DFT results

Within r2SCAN, LuPO4 (Cmcm) is found to have a mean atomic volume of 12.9 Å3/atom. Experimentally, LuPO4 (I41/amd) has a volume of 11.40 Å³/atom (diffraction).
BiCaI (No. 129) was studied in r²SCAN+rVV10, where its mean atomic volume equals 32.3 Å3/atom.
Within r2SCAN, RhNaKH5 (No. 38) is found to have a mean atomic volume of 13.2 Å3/atom.
Within PBEsol, ZnCuHfSc (No. 216) is found to have a mean atomic volume of 17.1 Å3/atom.
Mo2Th (No. 227) was studied in r2SCAN, where its mean atomic volume equals 20.6 Å3/atom.
Within r²SCAN+rVV10, SnTiZn2O6 (No. 146) is found to have a mean atomic volume of 10.7 Å3/atom.
Ge5Te4I2 (No. 8) was studied in vdW-DF-cx, where its mean atomic volume equals 28.8 Å3/atom.
Within r²SCAN+rVV10, BiZrO6I (No. 14) is found to have a mean atomic volume of 13.6 Å3/atom.
Within r2SCAN, Sn2Ti3ZrC2 (No. 156) is found to have a mean atomic volume of 15.7 Å3/atom.
Within r2SCAN, RhLaC2 (No. 38) is found to have a mean atomic volume of 15.1 Å3/atom.
Ag3Sb2Br9 (No. 143) was studied in r2SCAN, where its mean atomic volume equals 33.4 Å3/atom.
Lu2RhPd (Fm-3m) was studied in r2SCAN, where its mean atomic volume equals 19.2 Å3/atom.
Within r2SCAN, Sr2SiS3F2 (No. 62) is found to have a mean atomic volume of 19.7 Å3/atom.
dilithium tetraborate (No. 110) was studied in PBEsol, where its mean atomic volume equals 9.1 Å3/atom. Measurements on it find a volume of 8.89 Å³/atom (diffraction).
Within r²SCAN+rVV10, SrAs2 (P21/m) is found to have a mean atomic volume of 25.5 Å3/atom.
Within r2SCAN, YCuGe (P63/mmc) is found to have a mean atomic volume of 19.1 Å3/atom.